First-principles data

formula & space group & case & lab value & method & remark & result \\
\hline
KGaO2 & P63/mmc & - & - & r²SCAN+D3(BJ)-ATM & - & electron effective mass 0.35 m0 \\
TiVGaAl & Pmmm, orthorhombic & - & - & r2SCAN & - & mean atomic volume 14.7 A^3/atom \\
Li5H4F & R-3m, rhombohedral & - & - & LDA & - & calculated band gap 3.31 eV \\
KRhF6 & R-3, rhombohedral & at p = 15 GPa & - & PBEsol & - & electronic DOS in a window of about ±0.2 eV centered on the Fermi energy 0.646 states/eV per atom; spin polarization near EF -99.14 %; largest on-site spin moment 0.977 Bohr magnetons \\
K4Rb2Au4BrCl & I-4m2 & - & - & r²SCAN+D4 & - & harmonic average of the effective mass of holes over crystal directions 0.291 m0 \\
Sc3Al2GaN6 & P3m1, trigonal & - & - & TM & - & calculated lowest direct bandgap 2.783 eV \\
Ca3SeC3 & Cmmm & +1% uniaxial strain along [010] & - & PBEsol+D4 & without LO-TO splitting & top zone-centre optical mode 1669 cm-1 \\
Ga3AlN2As2 & Cmm2 & - & - & HSE06 & - & electronic DOS in a window of about ±0.2 eV centered on the Fermi energy 0.079 states/eV per atom \\
Zr2NbN3 & P-3m1, trigonal & - & - & LDA & - & electronic DOS in a window of about ±0.2 eV centered on the Fermi energy 0.352 states/eV per atom \\
CdZn4O5 & R3m & +3% biaxial strain in the (0001) plane, other dimensions held & - & PBEsol & - & lowest optical-branch frequency at the BZ center (negative for an imaginary mode) 43.79 cm-1 \\
ordered Sr0.5Ca0.5I0.75Br1.25 & Cm, monoclinic & - & - & rVV10 & - & K0 15 GPa \\
Nb4Rh4Sn3Sb & P-43m & -1% biaxial strain in the (111) plane & - & PET-OMat-S (machine-learned potential) & without LO-TO splitting & top zone-centre optical mode 231 cm-1 \\
ordered W0.5Mo0.5Se1.25Te0.75 & P3m1, trigonal & - & - & r²SCAN+rVV10+SOC & - & harmonic average of the effective mass of holes over crystal directions 1.132 m0 \\
chromium diarsenide (CrAs2) & C2/m, monoclinic & +4.5% [001] uniaxial strain & - & OFR2 & - & electronic DOS in a window of about ±0.2 eV centered on the Fermi energy 0.322 states/eV per atom; E(ε) − E(0) 19.29 meV/atom; uniaxial stress (tension positive) 9.275 GPa \\
Al4BNPAs3 & Cm & - & - & r2SCAN & - & E_form -0.32 eV per atom \\
Hf2Pd3Ag & P4mm & -0.5% uniaxial strain along [001] & - & PET-OMat-S (machine-learned potential) & - & E(ε) − E(0) 0.215 meV/atom; uniaxial stress (tension positive) -0.815 GPa \\
BaSi6N8O & Imm2 & at 9 GPa & BaSi6N8O (Imm2): a = 8.105, b = 9.678, c = 4.837 Å (single crystal, single-crystal X-ray diffraction, on the paper's own axes) & r2SCAN & - & unit-cell parameter a 7.964 Å; unit-cell parameter b 9.608 Å; unit-cell parameter c 4.761 Å; density 3.955 g/cm^3; average distance from each atom to its closest neighbor 1.733 Å; minimum distance from Ba to its nearest neighbors 2.778 Å \\
PdPt2Bi2 & R-3m & +1% biaxial strain in the (0001) plane & - & r2SCAN & - & mean atomic volume 21.6 A^3/atom \\
Sn3PbSi & R3m & - & - & PBEsol & - & E_form 0.19 eV per atom \\
Lu2Zr2Ag & I4/mmm, tetragonal & keeping the Sc2Zr2Ag lattice & - & r2SCAN & - & electronic DOS in a window of about ±0.2 eV centered on the Fermi energy 1.089 states/eV per atom \\
LuIr & P63/mmc, hexagonal & +1.2% [0001] uniaxial strain & - & MACE-MPA-0 (machine-learned potential) & doubtful: it relaxed to a cell whose proportions differ from the given one's by over 8% & E(ε) − E(0) 1.075 meV/atom; uniaxial stress (tension positive) 1.317 GPa \\
Tm2In & P63/mmc, hexagonal & at p = 4 GPa & - & r2SCAN & - & calculated band gap 0.00 eV \\
Ni3In2Ge & P6/mmm, hexagonal & under biaxial strain of -1.6% in the (11-20) plane & - & r2SCAN & - & electronic DOS in a window of about ±0.2 eV centered on the Fermi energy 0.533 states/eV per atom; E(ε) − E(0) 5.157 meV/atom; mean in-plane stress σ∥ (positive = tensile) -3.158 GPa \\
WO3 & P4/nmm & - & WO3 (phase not stated): band gap 2.8 eV (indirect, approximate) & HSEsol & - & calculated band gap 1.71 eV \\